DFT results

WC run on AsMnRh (P-62m) finished: DOS near EF (about ±0.2 eV) = 0.585 states/eV per atom, spin polarization near the Fermi level = -47.42 %, largest atomic spin magnetic moment = 3.333 μB; vs experiment: ordered moment = 3.55 μB (for Mn, roughly, at 6 K, by neutron diffraction)
PBE+D3(BJ) run on Hg2PbP2 (P-4m2) finished: DOS near EF (about ±0.2 eV) = 0.468 states/eV per atom
DFT (PBE) run on K2O6TaV (P4mm) (remark: doubtful) finished: DOS near EF (about ±0.2 eV) = 0.037 states/eV per atom
DFT (r2SCAN) run on B2 GaNi finished: DOS near EF (about ±0.2 eV) = 0.407 states/eV per atom, average electron speed at the Fermi level = 7.645 10⁵ m/s, direction-averaged ωp = 7.385 eV, mean ρ0 × λ over crystal directions = 7.137 10⁻¹⁶ Ω m²
MS2 run on ordered W0.5Mo0.5N (P-6m2) finished: DOS near EF (about ±0.2 eV) = 0.534 states/eV per atom, average electron speed at the Fermi level = 6.251 10⁵ m/s
DFT (PBE) run on MoRu (P-6m2) finished: DOS near EF (about ±0.2 eV) = 0.922 states/eV per atom, average electron speed at the Fermi level = 4.980 10⁵ m/s
DFT (LDA) run on WReSe4 (P-6m2), at 1 GPa (remark: doubtful: a missing or small moment may come from starting with too little spin, or none) finished: DOS near EF (about ±0.2 eV) = 0.503 states/eV per atom
DFT (LDA) run on Ag2Au2NaP4 (P-3m1), on the lattice of NaAu2Cu2P4 (remark: doubtful) finished: DOS near EF (about ±0.2 eV) = 0.411 states/eV per atom
DFT (r2SCAN) run on Co2Au2In3Al3 (Pm), +2.4% biaxial strain in the (001) plane finished: DOS near EF (about ±0.2 eV) = 0.307 states/eV per atom
DFT (LDA) run on VNbSe4, sheet, on the lattice of VNbS4 finished: DOS near EF (about ±0.2 eV) = 1.064 states/eV per atom
DFT (r2SCAN) run on TiW (Pm-3m), -2.4% uniaxial strain along [111] finished: DOS near EF (about ±0.2 eV) = 1.594 states/eV per atom, average electron speed at the Fermi level = 4.612 10⁵ m/s, strain energy per atom = 4.563 meV atom⁻¹, stress along the uniaxial loading direction (positive for tension) = -3.210 GPa
DFT (PBE) run on Pd2Ir2GeSi3 (Pm) finished: DOS near EF (about ±0.2 eV) = 0.238 states/eV per atom